[MS2] Hg3Cs2S4 (space group Ibam, #72): formation energy = -0.6 eV/atom
[revPBE] B2 PtSc: formation energy = -1.2 eV/atom [experimental value: formation enthalpy -209.6 kJ/mol]
[vdW-DF-cx] GdPd3 (space group Pm-3m): formation energy = -0.9 eV/atom [experimental value: formation enthalpy -319 kJ/mol (powder, direct synthesis calorimetry)]
[vdW-DF-cx] EuLi2GeS4 (space group I-42m, #121): formation energy = -1.3 eV/atom